tetragonal Sr2HfPbO6 (P4/mmm); vdW-DF-C09; calculated smallest direct gap 0.898 eV
tetragonal TlAlF4 (I4/mcm); PBEsol; volume 13.8 Å³ per atom [expt.: volume = 14.11 Å³/atom (diffraction)]
tetragonal Co3Ni3Cd2N2 (P4mm); r2SCAN (remark: doubtful: it includes the strain energy of another functional's geometry); formation energy -0.02 eV per atom
rhombohedral NaNbO3 (R3c); LAK (remark: doubtful: it includes the strain energy of another functional's geometry); formation energy -2.72 eV per atom [expt.: NaNbO3 (Pbcm): formation enthalpy = -1315.9 kJ/mol, or -2.7277 eV/atom (298 K)]
tetragonal Zr3SiO8 (P4/mmm), on the lattice of Zr3TiO8; LDA (remark: doubtful); hole mass (harmonic mean over directions) 1.072 m_e
hexagonal WMoO4 (P-6m2), +0.5% uniaxial strain along [1-100]; PBE+D3(BJ); lowest optical phonon at the zone centre (negative if imaginary) 24.44 cm⁻¹
tetragonal WSe3 (P4/ncc); r2SCAN; mean electron effective mass 0.69 electron masses
rorisite (CaFCl) (P4/nmm), +2.4% biaxial strain in the (100) plane; PBE0@PBE; calculated smallest direct gap 8.087 eV
Ge7Sn (P3m1), +3% biaxial strain in the (0001) plane, other dimensions held; SevenNet-l3i5 (machine-learned potential); lowest optical phonon at the zone centre (negative if imaginary) 40.94 cm⁻¹
Ag2SnCl6 (P4/mnc); rSCAN (remark: doubtful: it includes the strain energy of another functional's geometry); formation energy -0.87 eV per atom
trigonal ZnS (P3m1); PBE; formation energy -0.80 eV per atom [expt.: ZnS (phase not stated): formation enthalpy = -205.98 kJ/mol (298.15 K)]
ilmenite-type MnGeO3, at 15 GPa; rigid-ion Morse (force field); volume 9.8 Å³ per atom [expt.: MnGeO3 (Pbca) at ambient pressure: volume = 12.20 Å³/atom (diffraction)]